First-principles data

Within CHGNet 0.3.0 (machine-learned potential), calcium iridate (No. 182) (+1% biaxial strain in the (0001) plane) is found to have a V/N of 14.2 A^3/atom. Measurements on unstrained CaIrO3 (Cmcm) find a volume of 11.29 Å³/atom (2 K, diffraction).

TiNiSi-type MnCoGe (+3.38% shear strain between [100] and [001]) was studied in CHGNet 0.3.0 (machine-learned potential), where its strain energy per atom equals 1.054 meV/atom and its σ_shear equals 0.732 GPa.

IrPtCuAl6 (No. 99) was studied in MACE-MPA-0 (machine-learned potential), where its formation energy per atom equals -0.46 eV per atom.

Within r2SCAN+SOC, Hf2Ti2NbN5 (R-3m) (+2.4% biaxial strain in the (0001) plane, other dimensions held) is found to have a density of electronic states g(E) within roughly 0.2 eV on either side of the Fermi level of 0.371 states/eV per atom.

Within LDA, ordered YSc0.5Ga0.5N2 (No. 12) is found to have a formation energy per atom of -1.66 eV per atom.

Within HSE06+SOC, Rb2UBr6 (Fm-3m) is found to have a magnetic moment of 0.17 μB per atom.

BaLaFeHfO6 (I-4) was studied in r2SCAN (remark: not the ground state), where its magnetic moment equals 0.50 μB per atom.

Co3Ni3Ru2 (Pmmm) was studied in r2SCAN, where its magnetic moment equals 1.30 μB per atom.

Within PBEsol, Na2SeCl2Br4 (I4/m) is found to have a mh* (harmonic average over directions) of 0.969 m0.

Within M06-SX, Cs2PdHg2Cl8 (C2/m) is found to have a calculated energy gap of 4.17 eV.

AlGa4NP4 (R3m) was studied in MS1, where its calculated minimum direct band gap equals 0.634 eV.

Within rev-vdW-DF2, NbMo3S2Se6 (No. 187) is found to have a mass per unit volume of 6.305 g cm⁻³, a mean distance to the closest neighbouring atom of 2.515 Å, a lattice parameter along the a axis of 3.302 Å, a cell length c of 25.62 Å and a mean distance d_avg of the 6 nearest atoms from the Mo site of 2.506 Å.

Within r2SCAN, PtNiAl2 (No. 119) is found to have a calculated energy gap of 0.00 eV.

Within PBEsol+DMFT, TiSHCl (No. 160) is found to have a highest long-lived on-site d-electron moment in the paramagnetic (PM) phase of 0.057 μB and a highest instantaneous on-site magnetic moment of the d electrons of 1.490 μB.

cubic caesium lead chloride was studied in SCAN, where its calculated minimum direct band gap equals 2.315 eV.

Within PBEsol, ordered Pb4CdSe0.5S2.5Te2 (No. 8) is found to have a mh* (harmonic average over directions) of 0.304 m0.